Calculated properties

When LaPdZnSi2 [I-4m2, no. 119] (on the lattice of LaPdZnGe2) is calculated with r²SCAN+SOC, the density of states within about 0.2 eV of the Fermi level is 0.246 states/eV per atom.
We ran PET-OMAD-S (machine-learned potential) on LaCN2I [P2_1/m, no. 11] and found that its formation energy is -0.9 eV/atom.
We ran HSE06 on GeZr2S3Se3 [P3m1, no. 156] (-1.5% biaxial strain in the (10-10) plane) and found that its calculated band gap is 0.5 eV.
We ran PBEsol on BeMg3S3Se [R3m, no. 160] and found that its volume is 21 Å³/atom.
When Li2CuPS4 [I-4] is calculated with PBEsol, the hole mass (harmonic mean over directions) is 1.145 m_e, the shear modulus (Hill average) is 19.43 GPa, the Young's modulus (Hill average) is 51.41 GPa, the elastic constant C11 is 68.71 GPa and the elastic constant C12 is 33.17 GPa.
We ran MS2 on CsRbLi4BiSb [Pmm2] (at 4 GPa) and found that its volume is 26 Å³/atom.
When Ge6MoWCo4 [I4/mmm, no. 139] is calculated with HSE06, the density of states within about 0.4 eV of the Fermi level is 0.470 states/eV per atom.
When Ga4AlP3As2 [R3m, no. 160] (on the lattice of In4AlP3As2) is calculated with PBEsol, the calculated band gap is 0.0 eV.
When LaNi2P2 [I4/mmm, no. 139] (at 7.5 GPa) is calculated with r2SCAN, the phonon-limited resistivity at 300 K is 22 μΩ cm. When LaNi2P2 (I4/mmm) at ambient pressure is measured, the resistivity is 152 μΩ cm (polycrystal, 300 K, four-probe ac).
We ran r2SCAN on KSrRhH6 [F-43m, no. 216] and found that its mean electron effective mass is 0.60 m_e.
When B4P3Sb [Amm2, no. 38] (+1.5% uniaxial strain along [100], other dimensions held) is calculated with HSE06, the calculated smallest direct gap is 1.269 eV.
We ran PBEsol+SOC on PtPO2F6 [Cmmm, no. 65] and found that its net magnetic moment is 0.1 μB/atom.
When Sc3GeSe2 [Immm, no. 71] (+1.5% uniaxial strain along [100]) is calculated with HSE12, the volume is 21 Å³/atom.
When KTlH2I4 [I422, no. 97] is calculated with PBEsol, the lowest optical phonon at the zone centre (negative if imaginary) is 23.28 cm⁻¹, the mean electronic relative permittivity is 4.833, the long-wavelength refractive index (mean over directions) is 2.198 and the birefringence (extraordinary less ordinary index) is -0.305.
When As4O7 [P-1] is calculated with DD-r²SCANH, the calculated smallest direct gap is 4.980 eV.
When ScHfIrCu [F-43m, no. 216] is calculated with PBEsol, the formation energy is -0.6 eV/atom.
When La2Zn3Ge [Pmm2, no. 25] is calculated with PET-MAD-S 1.6 (machine-learned potential), the lowest optical phonon at the zone centre (negative if imaginary) is 61.71 cm⁻¹.
When AlLaPtAu [R3m] is calculated with PBEsol, the resistivity times mean free path, ρλ (mean over directions) is 12.94 10⁻¹⁶ Ω m², the resistivity times mean free path, ρλ (in the basal plane) is 10.76 10⁻¹⁶ Ω m², the resistivity times mean free path, ρλ (along c) is 21.72 10⁻¹⁶ Ω m², the Poisson's ratio (Hill average) is 0.374, the longitudinal speed of sound in a polycrystal is 3.559 km/s and the transverse speed of sound in a polycrystal is 1.594 km/s.
We ran PBEsol on ordered Hf0.2Ti0.8Se2 [P-3m1, no. 164] and found that its density of states within about 0.4 eV of the Fermi level is 0.358 states/eV per atom.
We ran r2SCAN on ordered Cs0.4Li0.6At [C2/m, no. 12] and found that its hole mass (harmonic mean over directions) is 0.812 m_e.
When RuSn2 [I4/mcm, no. 140] is calculated with PET-OMat-S (machine-learned potential), the volume is 20 Å³/atom. In experiments on it, the volume is 19.37 Å³/atom (diffraction).
When BaSe [P6_3/mmc, no. 194] is calculated with PBEsol, the calculated smallest direct gap is 1.877 eV. In experiments on BaSe (NaCl structure, Fm-3m), the smallest direct gap is 3.66 eV (2 K, at X).
We ran PBEsol on Ge4SSe2Te [P2/m] and found that its lowest optical phonon at the zone centre (negative if imaginary) is -109.1 cm⁻¹.
We ran PBEsol on AsTeS [C2/m, no. 12] and found that its volume is 28 Å³/atom.